{"compound": "TaW2N3", "space_group": "P-6m2", "method": "DFT (r2SCAN)", "mean density of states in a window of roughly ±0.4 eV centred on EF [states/eV per atom]": 0.372}
{"compound": "CoMo2NiSi8", "space_group": "P2/m", "system": "at a pressure of 8 GPa", "method": "DFT-LDA", "mean density of states in a window of roughly ±0.4 eV centred on EF [states/eV per atom]": 0.318}
{"compound": "LuB4", "space_group": "P4/mbm", "method": "DFT (r2SCAN)", "mean density of states in a window of roughly ±0.4 eV centred on EF [states/eV per atom]": 0.100}
{"compound": "N6Nb5Zr", "space_group": "Cmmm", "system": "at a pressure of 12 GPa", "method": "DFT (r2SCAN)", "mean density of states in a window of roughly ±0.4 eV centred on EF [states/eV per atom]": 0.413}
{"compound": "Mo3ReS8", "space_group": "Imm2", "system": "-2% isotropic strain within the (010) plane", "method": "GFN1-xTB (tight binding)", "mean density of states in a window of roughly ±0.4 eV centred on EF [states/eV per atom]": 0.257}
{"compound": "C2N4Nb3W3", "space_group": "Cm", "method": "r2SCAN+rVV10", "mean density of states in a window of roughly ±0.4 eV centred on EF [states/eV per atom]": 0.149}
{"compound": "CuO", "system": "sheet", "method": "revPBE", "mean density of states in a window of roughly ±0.4 eV centred on EF [states/eV per atom]": 0.503}
{"compound": "TaW2SnSe3S5", "space_group": "P3m1", "system": "+1.6% biaxial strain in the (0001) plane", "method": "vdW-DF-cx", "remark": "doubtful: the result may owe much to the strain of another method's geometry", "mean density of states in a window of roughly ±0.4 eV centred on EF [states/eV per atom]": 0.316}
{"compound": "Pd3Ni5Si8", "space_group": "Pm", "system": "+1.5% biaxial strain in the (010) plane", "method": "PW91", "mean density of states in a window of roughly ±0.4 eV centred on EF [states/eV per atom]": 0.310}
{"compound": "N3NbTaTi", "space_group": "Pmm2", "system": "uniaxial strain ∥ [001]: +2%", "method": "TPSS", "mean density of states in a window of roughly ±0.4 eV centred on EF [states/eV per atom]": 0.431}
{"compound": "Al10Cu3PtRh", "space_group": "Pm", "method": "DFT (PBEsol)", "mean density of states in a window of roughly ±0.4 eV centred on EF [states/eV per atom]": 0.337}
{"compound": "ordered Ta0.5Nb0.5Co2", "space_group": "R-3m", "system": "ferromagnetic", "method": "DFT (r2SCAN)", "mean density of states in a window of roughly ±0.4 eV centred on EF [states/eV per atom]": 0.985, "DOS spin polarization near EF [%]": 1.49, "maximum spin magnetic moment on a single atom [Bohr magnetons]": 1.430}
{"compound": "Be12Cr", "space_group": "I4/mmm", "system": "in the unit cell of Be12Ta", "method": "DFT (PBEsol)", "mean density of states in a window of roughly ±0.4 eV centred on EF [states/eV per atom]": 0.220, "DOS spin polarization near EF [%]": -5.66, "maximum spin magnetic moment on a single atom [Bohr magnetons]": 1.783}
{"compound": "MoTe4Ti", "space_group": "C2/m", "system": "uniaxial strain ∥ [010]: -2%", "method": "rev-vdW-DF2", "mean density of states in a window of roughly ±0.4 eV centred on EF [states/eV per atom]": 0.747, "E_strain [meV/atom]": 2.441, "uniaxial stress (tension positive) [GPa]": -1.200}
{"compound": "Fe3Y", "space_group": "R-3m", "system": "biaxially strained by +1.6% in the (0001) plane, cell otherwise fixed", "experiment": "unstrained Fe3Y (R-3m): ordered moment = 1.77 μB (polycrystal, for Fe, 2 K, mean over Fe sites)", "method": "DFT (PBE)", "mean density of states in a window of roughly ±0.4 eV centred on EF [states/eV per atom]": 0.998, "DOS spin polarization near EF [%]": -26.43, "maximum spin magnetic moment on a single atom [Bohr magnetons]": 2.308, "E_strain [meV/atom]": 4.316, "mean in-plane normal stress in the tension-positive convention [GPa]": 2.938}
{"compound": "AsNb5P5Ta", "space_group": "Cm", "method": "DFT (PBE)", "mean density of states in a window of roughly ±0.4 eV centred on EF [states/eV per atom]": 0.261}
{"compound": "CN2Nb3", "space_group": "Pmmm", "method": "DFT (PBE)", "mean density of states in a window of roughly ±0.4 eV centred on EF [states/eV per atom]": 0.463, "energy per atom referenced to the Pmmn atomic arrangement [meV/atom]": 3.276}
{"compound": "C4Si2Ta3Ti3", "space_group": "P3m1", "system": "+4.5% isotropic strain within the (10-10) plane", "method": "AM05", "remark": "doubtful: the average over energy may be far from the value at the Fermi level itself, and can even change the other way", "mean density of states in a window of roughly ±0.4 eV centred on EF [states/eV per atom]": 0.377}
{"compound": "AuCu5Sn6", "space_group": "C2/m", "system": "-1.5% isotropic strain within the (010) plane", "method": "BLYP", "mean density of states in a window of roughly ±0.4 eV centred on EF [states/eV per atom]": 0.380}
{"compound": "δ-MoN", "space_group": "P63mc", "system": "+1.6% biaxial strain in the (0001) plane", "method": "DFT (PBEsol)", "mean density of states in a window of roughly ±0.4 eV centred on EF [states/eV per atom]": 0.388, "E_strain [meV/atom]": 9.479, "mean in-plane normal stress in the tension-positive convention [GPa]": 9.593}
{"compound": "Al2Pt", "space_group": "I4/mcm", "method": "DFT (PBEsol)", "mean density of states in a window of roughly ±0.4 eV centred on EF [states/eV per atom]": 0.390}
{"compound": "C7NbTa6", "space_group": "Immm", "system": "+2% isotropic strain within the (010) plane", "method": "r2SCAN+SOC", "mean density of states in a window of roughly ±0.4 eV centred on EF [states/eV per atom]": 0.323}
{"compound": "La-123 (LaBCO)", "method": "vdW-DF2", "remark": "doubtful", "mean density of states in a window of roughly ±0.4 eV centred on EF [states/eV per atom]": 0.339}
{"compound": "CGe5Si4Sn2", "space_group": "Cm", "system": "at a pressure of 6 GPa", "method": "DFT (PBE)", "mean density of states in a window of roughly ±0.4 eV centred on EF [states/eV per atom]": 0.134}